Calculations on a substitutional phosphorus impurity at the oxygen site (PO) in BaLu2O4 in I41/amd (1 of 16 replaced) with PBEsol (remark: doubtful: two programs disagree under PBEsol) yield a largest atomic spin magnetic moment of 0.530 μ_B.
With r2SCAN+D3(BJ), we obtain for the (110) surface of LiTiSi2O6 in C2/c (12.6 Å film) a largest atomic spin magnetic moment of 0.723 μ_B.
With HSE06, we obtain for a neutral gallium vacancy (VGa) (next to 3 As and 1 Sb) in Ga6P2AsSb3 in P3m1 (supercell of 36 atoms) a largest atomic spin magnetic moment of 0.110 μ_B.
In experiments on YbMnSb2 (orthorhombic Pnma), the ordered moment is 3.17 μB (single crystal, for Mn, single-crystal neutron diffraction). Calculations on YbMnSb2 in P4/nmm with PBEsol+SOC (remark: 4f levels left out; 4f moments left out) yield a largest atomic spin magnetic moment of 3.514 μ_B and a maximum absolute local orbital moment of 0.050 μ_B.